Calculations on a freestanding sheet of GeS6TaV with WC yield a calculated energy gap of 0.26 eV.

Calculations on CInTi2 (P6_3/mmc, No. 194) with WC yield a calculated energy gap of 0.00 eV. When it is measured, the band gap is 0 eV (a metal, no gap).

With mBJ, we obtain for InGaAl2N4 (I-42m) (+4.5% shear strain between [100] and [001]) a calculated energy gap of 2.72 eV.

With SCAN, we obtain for CdMgO3Zn (Cm, No. 8) a calculated energy gap of 1.25 eV.

With DFT-LDA, we obtain for In3GaSb2As2 (Pmm2) a calculated energy gap of 0.00 eV.

With LAK, we obtain for CHfSiTa (R3m, No. 160) a calculated energy gap of 0.00 eV.

Calculations on PbFCl-type BrCaF with GW (G0W0@PBE) yield a calculated energy gap of 7.67 eV.

Calculations on ordered SnS0.5Se0.5 (R-3m, No. 166) (in the Ge2SSe lattice) with DFT-LDA yield a calculated energy gap of 0.00 eV.

With GW (G0W0@PBE), we obtain for NaSi2N3 (Cmc21) (-2.4% uniaxial strain along [010], other dimensions held) a calculated energy gap of 6.29 eV.

Calculations on lead metastannate (Amm2, No. 38) with HSE06@PBE yield a calculated energy gap of 2.49 eV. In experiments on PbSnO3 (Fd-3m), the band gap is 2.8 eV (powder, UV-vis diffuse reflectance).

Calculations on disilicon dinitride oxide (Cmc2_1, No. 36) (+1.2% (001) biaxial strain) with r2SCAN meta-GGA yield a calculated energy gap of 5.27 eV.

Calculations on Br3S2SbSn2 (Cmc2_1, No. 36) with TASK yield a calculated energy gap of 1.59 eV.

Calculations on BiK2NbO6 (Fm-3m, No. 225) (in the K2TaNbO6 lattice) with HSE06@PBE yield a calculated energy gap of 2.62 eV.

With revTPSS, we obtain for ordered AlSb0.25As0.75 (P-43m, No. 215) (+2.25% (001) biaxial strain) a calculated energy gap of 0.64 eV.

With WC, we obtain for Br2PPb2Rb (P-6m2, No. 187) (+2% biaxial strain parallel to (0001), zero out-of-plane strain) (remark: doubtful: the gap is so narrow that the bands may be crossed or inverted) a calculated energy gap of 0.12 eV.

Calculations on scheelite-type HfSiO4 (I41/a) with GLLB-SC yield a calculated energy gap of 8.01 eV. As measured, HfSiO4 (amorphous) has a band gap of 6.0 eV.

With DFT-LDA, we obtain for GaHg (P2_13, No. 198) (ε_[001] = +2%, uniaxial) a calculated energy gap of 0.00 eV.

Calculations on AlBP2 (Pm) (-1% uniaxial strain along [001]) with mBJ yield a calculated energy gap of 1.49 eV.

With DFT (PBEsol), we obtain for Cr2AlVSe6 (R3) a calculated energy gap of 0.00 eV.

Calculations on GaScO3 (R32) (on the lattice of GaAlO3) with DFT (PBE) yield a calculated energy gap of 4.81 eV.

With HSE06@PBE, we obtain for tetragonal silver indium sulfide a calculated energy gap of 1.43 eV. In the lab, AgInS2 (I-42d) shows a band gap of 1.9 eV (chalcopyrite).

Calculations on As2Bi2Nb3Ta (Cm, No. 8) with B3LYP yield a calculated energy gap of 0.00 eV.

With rSCAN, we obtain for cubic perovskite potassium bismuthate a calculated energy gap of 0.00 eV. As measured, KBiO3 (phase not stated) has a band gap of 2.04 eV.

With HSEsol, we obtain for ordered Ge0.25Si0.75 (C2/m, No. 12) (pressurized to 2 GPa) a calculated energy gap of 1.00 eV.